Compound, Space group, System, Method, Remark, Result, measured
Sn3SiC4, P-43m, -2.4% biaxial strain in the (001) plane, PBE, -, lowest optical phonon frequency at Γ (imaginary shown as negative) 137.6 cm-1; average electronic part of the relative permittivity 9.274; static refractive index n(0) averaged over directions 3.045, -
ZrOS, "F-43m, #216", -, r2SCAN, -, lowest optical phonon frequency at Γ (imaginary shown as negative) 49.69 cm-1, -
In2S3, R-3m, +0.75% biaxial strain in the (0001) plane, PET-OMat-S+D3(BJ) (machine-learned potential), -, lowest optical phonon frequency at Γ (imaginary shown as negative) -92.47 cm-1, -
CoNiAl₂, "P4/mmm, #123", -, MEAM (force field), doubtful: it relaxed to a cell whose proportions differ from the given one's by over 8%, lowest optical phonon frequency at Γ (imaginary shown as negative) 145.2 cm-1, -
FeCoCuPb, F-43m, -, MACE-MPA-0 (machine-learned potential), -, lowest optical phonon frequency at Γ (imaginary shown as negative) 94.87 cm-1, -
KSrCO₃F, "P-6m2, #187", +1.5% axial strain along [0001] at fixed cross-section, PBEsol, -, lowest optical phonon frequency at Γ (imaginary shown as negative) 66.86 cm-1; average electronic part of the relative permittivity 2.358; static refractive index n(0) averaged over directions 1.536; optical birefringence (extraordinary minus ordinary) -0.122, "unstrained KSrCO3F (P-6m2): size of the birefringence 0.1049 (at 1064 nm, refractive indices measured at five wavelengths)"
Se, "P3₁21, #152", -, PBEsol+D3(BJ), -, lowest optical phonon frequency at Γ (imaginary shown as negative) 138.2 cm-1, -
ReSeTe, -, sheet, PBEsol, -, lowest optical phonon frequency at Γ (imaginary shown as negative) 133.6 cm-1, -
PbTiO₃, "R32, #155", -, PBE, -, lowest optical phonon frequency at Γ (imaginary shown as negative) 21.90 cm-1, -
CuZn₅O₆, "P3m1, #156", -, MACE-MPA-0 (machine-learned potential), -, lowest optical phonon frequency at Γ (imaginary shown as negative) 41.49 cm-1, -
Zr3Sn3N8, R-3m, -, PET-OMat-S (machine-learned potential), -, lowest optical phonon frequency at Γ (imaginary shown as negative) 83.89 cm-1, -
Ge₃Si, "P-6m2, #187", -3% axial strain in the [0001] direction, LDA, -, lowest optical phonon frequency at Γ (imaginary shown as negative) 47.54 cm-1, -
BaSrRu₂O₆, "P4/mmm, #123", -, SevenNet-l3i5 (machine-learned potential), -, lowest optical phonon frequency at Γ (imaginary shown as negative) 74.99 cm-1, -
Fe₂Co₃PtNi₂, "Pmmm, #47", -, PET-OMat-S (machine-learned potential), -, lowest optical phonon frequency at Γ (imaginary shown as negative) 114.2 cm-1, -
ZrS₂, -, sheet, GFN1-xTB (tight binding), -, lowest optical phonon frequency at Γ (imaginary shown as negative) 164.1 cm-1, -
Ca₃SiSe, "P3m1, #156", -, PET-OMat-S (machine-learned potential), -, lowest optical phonon frequency at Γ (imaginary shown as negative) 71.51 cm-1, -